First-principles data

## hexagonal ordered Sn0.5Si0.5C [P63mc]
GW (G₀W₀@PBE) results
calculated energy band gap: 1.7 eV

## CrF2 [P42/mnm]
PBE results
remark: not the ground state
unit-cell edge length a: 4.666 Å
c: 3.541 Å
theoretical density: 3.876 g/cm^3
mean nearest-neighbour (NN) spacing: 1.979 Å
measured: CrF2 (P21/c): density 3.79 g/cm³ (298 K)

## rhombohedral manganese disulfide [R-3m]
rev-vdW-DF2 results
volume per atom: 19 Å3/atom
measured: MnS2 (Pa-3): volume 18.76 Å³/atom (diffraction)

## tetragonal GeScInSe4 [I-4m2], uniaxially strained by -1% along [001]
PBEsol results
calculated energy band gap: 0.0 eV

## trigonal ordered Ge0.75Si1.25C [P3m1]
PET-OMat-S (machine-learned potential) results
volume per atom: 14 Å3/atom

## monoclinic HfWO5 [Pm], +1.5% biaxial strain parallel to (100)
PBE results
largest O–ligand distance in the first coordination shell: 2.152 Å
strain perpendicular to the (100) plane: -0.924 %

## O3-type sodium chromium disulfide
PW91 results
magnetization M: 0.8 μB/atom

## hexagonal AgCuN [P-6m2]
RPBE results
calculated energy band gap: 0.0 eV

## ordered In0.5Ga0.5Se, two-dimensional crystal
WC results
remark: doubtful
conduction band minimum below the vacuum level: 4.6 eV

## hexagonal ordered PdSe0.5Te0.5 [P-6m2], -2% biaxial strain parallel to (0001)
PET-MAD-S 1.6 (machine-learned potential) results
lowest zone-center optical phonon frequency (negative if imaginary): 82.55 cm-1

## tetragonal Ta3Ru5B2 [P4/mbm], -3.6% [110] uniaxial strain, lateral dimensions fixed
PET-MAD-S 1.6 (machine-learned potential) results
total energy per atom referenced to zero strain: 24.83 meV/atom
tension-positive uniaxial stress: -17.24 GPa

## VSi2C2Sn [P3m1]
PBEsol results
remark: doubtful
near-E_F spin polarization: 61.10 %

## tetragonal Th2Cu [I4/mcm]
r²SCAN results
remark: doubtful
DOS within ~0.2 eV of E_F: 1.060 states/eV per atom

## GeSi5 [Imm2], at 4 GPa
PBEsol results
volume per atom: 20 Å3/atom

## Co3Pt3Ni2 [R3m]
r²SCAN results
magnetization M: 1.1 μB/atom

## rhombohedral ordered YIn0.5Ga0.5O3 [R3]
PBE0@PBE results
calculated lowest direct band-gap energy E_dir: 5.344 eV